In experiments on Ta (Im-3m), the resistivity is 12.4 μΩ cm (bcc, 293 K). We ran GGA-PBEsol on bcc elemental tantalum (remark: doubtful) and found that its resistivity at 300 K is 12.4 μΩ cm.

When Hf3NbC4 [Pm-3m] is calculated with GGA-PBEsol, the formation energy is -0.94 eV per atom.

In the lab, LiF (Fm-3m) shows a band gap of 13.6 eV (direct). When LiF [Fm-3m] is calculated with GGA-PBE, the calculated band gap is 8.67 eV.

When rock-salt ScSe [Fm-3m] is calculated with r2SCAN meta-GGA, the density of states within about 0.2 eV of the Fermi level is 0.605 states/eV per atom, the mean Fermi velocity is 6.627 10⁵ m/s, the Drude plasma energy (mean over directions) is 5.981 eV and the resistivity times mean free path, ρλ (mean over directions) is 9.699 10⁻¹⁶ Ω m².

In experiments on unstrained Ir (Fm-3m), the density is 22.55 g/cm³ (299 K, X-ray). When fcc Ir [Fm-3m] (+1.5% biaxial strain in the (001) plane) is calculated with GGA-PBEsol, the density is 22.31 g/cm³, the mean distance to the nearest neighbour is 2.713 Å, the shortest distance from Ir to its first shell of neighbours is 2.713 Å, the longest distance from Ir to its first shell of neighbours is 2.749 Å and the strain normal to the (001) plane is -1.147 %.

Experimentally, Ti3Sb (Pm-3n) has a volume of 17.76 Å³/atom (diffraction). When Ti₃Sb [Pm-3n, no. 223] is calculated with PET-OMAD-S (machine-learned potential), the volume is 17.1 Å³ per atom.

Experiment gives unstrained AgIn2 (I4/mcm) a volume of 22.17 Å³/atom (diffraction). When φ-AgIn2 [I4/mcm] (-1% biaxial strain in the (001) plane) is calculated with GGA-PBEsol, the volume is 21.5 Å³ per atom.

When GaBPSb [P3m1] is calculated with PBEsol+D3(BJ), the mean electron effective mass is 0.32 electron masses.

When hexagonal lanthanum oxysulphide (under 6 GPa pressure) is calculated with HSE06@PBE, the calculated band gap is 4.50 eV.

Experimentally, CsCl (Pm-3m) has a band gap of 8.3 eV (CsCl type, mostly low-temperature values). We ran PBEsol0 on alpha-caesium chloride and found that its calculated band gap is 7.27 eV.

We ran PET-MAD-S 1.6 (machine-learned potential) on HfSnC₂ [P-4m2, no. 115] and found that its volume is 16.0 Å³ per atom.

When antifluorite sodium monosulfide [Fm-3m, no. 225] (+1% (001) biaxial strain) is calculated with PBEsol on HSE06 bands+SOC, the electron mobility at 300 K (mean over directions) is 81.26 cm²/(V s), the electron mobility at 300 K (in the strained plane, on average) is 81.19 cm²/(V s) and the electron mobility at 300 K (normal to the strained plane) is 81.40 cm²/(V s).

When ScAlN2 [R3m] (+0.5% uniaxial strain along [1-100]) is calculated with SevenNet-0+D3(BJ) (machine-learned potential), the energy relative to the unstrained cell is 0.192 meV/atom and the uniaxial stress, positive in tension is 0.991 GPa.

We ran CHGNet 0.3.0 (machine-learned potential) on LaCu2Si2 [I4/mmm] and found that its volume is 17.2 Å³ per atom.

When Al3In [I4/mmm] is calculated with GGA-PBEsol, the density of states within about 0.4 eV of the Fermi level is 0.421 states/eV per atom, the highest zone-centre vibration of the computed cell is 240.1 cm⁻¹ and the energy of mixing from In and Al in the I4/mmm structure is 136.6 meV/atom.

As measured, unstrained Ba2N (R-3m) has a volume of 35.03 Å³/atom (293 K, diffraction). We ran MACE-MPA-0 (machine-learned potential) on dibarium nitride [R-3m, no. 166] (+1.2% (0001) biaxial strain) and found that its volume is 36.5 Å³ per atom.

When CuAu-I Ga₀.₅Al₀.₅As is calculated with GFN1-xTB (tight binding), the volume is 22.8 Å³ per atom.

We ran GFN1-xTB (tight binding) on CuAu-ordered In₀.₅Ga₀.₅P [P-4m2, no. 115] and found that its energy of mixing from InP and GaP in the F-43m structure is -126 meV/atom.

When NaTaN2 [R-3m] (-2.4% biaxial strain in the (11-20) plane) is calculated with GLLB-SC, the hole mass (harmonic mean over directions) is 0.421 m_e.

In experiments on CdS (hexagonal, class 6mm, P63mc) at ambient pressure, the transverse speed of sound is 1800 m/s (piezoelectrically stiffened shear mode v4D). In experiments on CdS (wurtzite, P63mc) at ambient pressure, the longitudinal speed of sound is 4.24 km/s and the Debye temperature is 215 K (calorimetric, low-temperature limit). When hawleyite (cadmium monosulfide) (under 2 GPa pressure) is calculated with PET-OMAD-S (machine-learned potential), the longitudinal speed of sound in a polycrystal is 4.219 km/s, the transverse speed of sound in a polycrystal is 1.734 km/s and the elastic Debye temperature is 202.6 K.

When Ca₃PCl₃ perovskite (+3% (001) biaxial strain) is calculated with DFT-LDA, the energy relative to the unstrained cell is 15.82 meV/atom and the mean in-plane stress, positive in tension is 3.161 GPa.

We ran LAK on titanium trialuminide [P4/mmm, no. 123] (remark: doubtful) and found that its mean Fermi velocity is 4.195 10⁵ m/s.

When Cu2Al3 [P-3m1] (-1% biaxial strain in the (0001) plane) is calculated with WC, the density of states within about 0.2 eV of the Fermi level is 0.239 states/eV per atom.

We ran PET-OMAD-S (machine-learned potential) on L12 Pd3Ti [Pm-3m] and found that its bulk modulus is 189 GPa.